With DFT-PBE, we obtain for BSi2N (space group No. 25) a formation energy from the elements of 0.05 eV atom⁻¹.

Calculations on As2SeTe2 (space group R3m) with PET-OMat-S+D3(BJ) (machine-learned potential) yield a formation energy from the elements of -0.04 eV atom⁻¹.

Calculations on Mg3ZnF8 (space group Imm2) with DFT-PBEsol yield a formation energy from the elements of -3.25 eV atom⁻¹.

With DFT-PBEsol, we obtain for BaTiTe3 (space group No. 194) (remark: doubtful: it includes the strain energy of another functional's geometry) a formation energy from the elements of -1.06 eV atom⁻¹.

Calculations on Pd2CoNiGe2 (space group P-6m2) with DFT-PBEsol yield a formation energy from the elements of -0.34 eV atom⁻¹.

In experiments on YAlO3 (perovskite, Pnma), the formation enthalpy is -3.7589 eV/atom (298 K). Calculations on YAlO3 (space group No. 8) with MACE-MPA-0 (machine-learned potential) yield a formation energy from the elements of -3.20 eV atom⁻¹.

Calculations on Hf3Ta3Al6C10 (space group P-3m1) with AM05 (remark: doubtful: it includes the strain energy of another functional's geometry) yield a formation energy from the elements of -0.44 eV atom⁻¹.

Experimentally, Ga2O3 (C2/m) has a formation enthalpy of -1089.1 kJ/mol (monoclinic, 298 K). Calculations on β-Ga2O3 with PBE+D4 (remark: doubtful: it includes the strain energy of another functional's geometry) yield a formation energy from the elements of -1.92 eV atom⁻¹.

With DFT-PBEsol, we obtain for CaAgPO4 (space group No. 63) a formation energy from the elements of -2.26 eV atom⁻¹.

Calculations on BaCrSb2 (space group No. 139) with MACE-MPA-0 (machine-learned potential) yield a formation energy from the elements of -0.36 eV atom⁻¹.

With DFT (LDA), we obtain for Sn2SbTaO6 (space group Pmm2) (remark: doubtful: it includes the strain energy of another functional's geometry) a formation energy from the elements of -1.89 eV atom⁻¹.

With DFT-PBE, we obtain for TbFeB2C2 (space group I4/mmm) a formation energy from the elements of -0.12 eV atom⁻¹.

Calculations on Eu3Mo2O9 (space group No. 167) with PBE+U yield a formation energy from the elements of -2.67 eV atom⁻¹.

With DFT-PBE, we obtain for BaMnCoAs2 (space group I-4m2) (remark: doubtful) a formation energy from the elements of -0.59 eV atom⁻¹.

With PET-OMat-S (machine-learned potential), we obtain for Li2VTe2 (space group P-4m2) a formation energy from the elements of -0.57 eV atom⁻¹.

Calculations on TiNbN2 (space group No. 166) with DFT-r2SCAN yield a formation energy from the elements of -1.58 eV atom⁻¹.

With DFT-PBE, we obtain for SnGe3Te4 (space group No. 65) a formation energy from the elements of -0.12 eV atom⁻¹.

Calculations on LaRu3GeSi (space group No. 188) with DFT-PBE (remark: doubtful: it includes the strain energy of another functional's geometry) yield a formation energy from the elements of -0.50 eV atom⁻¹.

With DFT-PBEsol, we obtain for InAl2GaN3Sb (space group No. 1) a formation energy from the elements of -0.35 eV atom⁻¹.

Measurements on SrTiO3 (Pm-3m) find a formation enthalpy of -1671 kJ/mol (298 K, Kubaschewski's thermochemical tables). Calculations on SrTiO3 (space group P4mm) with DFT-PBE yield a formation energy from the elements of -3.14 eV atom⁻¹.

Calculations on MgY4ScIr2 (space group R-3m) with PET-OMat-S (machine-learned potential) yield a formation energy from the elements of -0.35 eV atom⁻¹.

Calculations on ScGa2AlN4 (space group No. 156) with DFT-PBE (remark: doubtful: it includes the strain energy of another functional's geometry) yield a formation energy from the elements of -0.97 eV atom⁻¹.

With RPBE, we obtain for Ni2GeSi (space group No. 31) (remark: doubtful: it includes the strain energy of another functional's geometry) a formation energy from the elements of -0.36 eV atom⁻¹.

Calculations on TaWMoN3 (space group R3) with DFT-PBEsol yield a formation energy from the elements of -0.74 eV atom⁻¹.